DFT results

VWCN (R3m)
functional: r²SCAN
ρλ figure of merit for basal-plane transport: 6.931 10⁻¹⁶ Ω m²
ρλ along the c-axis: 30.77 10⁻¹⁶ Ω m²

hcp hafnium (P6<sub>3</sub>/mmc, #194), biaxial ε<sub>∥</sub> = +2%, (0001) plane
functional: PBEsol
ε<sub>zz</sub> (z normal to the (0001) plane): -1.326 %

hexagonal vanadium diboride
functional: PBEsol
bulk modulus B: 299 GPa
lab value: bulk modulus = 322 GPa

face-centered cubic titanium
functional: r²SCAN
atomic volume: 17.4 Å³ per atom
lab value: Ti (P63/mmc): volume = 17.64 Å³/atom (diffraction)

L12 TiPt<sub>3</sub> (Pm-3m, #221)
functional: r²SCAN
atomic volume: 15.1 Å³ per atom
lab value: volume = 14.80 Å³/atom (diffraction)

L21 TiCu<sub>2</sub>Al
functional: PBEsol
length of lattice vector a: 5.960 Å
density ρ: 6.335 g/cm3
average nearest-neighbor distance: 2.581 Å
minimum first-shell coordination distance d<sub>min</sub> of Cu: 2.581 Å
longest Cu bond length in the first coordination shell: 2.581 Å
lab value: a = 6.024 Å (diffraction)

indium aluminum nitride InAl<sub>2</sub>N<sub>3</sub> (P3m1, #156), biaxial ε<sub>∥</sub> = +3%, (0001) plane
functional: PBEsol
elastic stiffness constant C<sub>33</sub>: 329.0 GPa
elastic stiffness constant C<sub>44</sub>: 73.26 GPa
strain energy: 23.18 meV/atom
mean in-plane normal stress in the tension-positive convention: 10.05 GPa
ν<sub>H</sub>: 0.259
longitudinal wave speed c<sub>L</sub> in a polycrystal: 7.406 km s⁻¹

NbSiAs (P4/nmm), -1.2% biaxial strain in the (001) plane
functional: LDA
density of states within about 0.2 eV of the Fermi energy: 0.187 states/eV per atom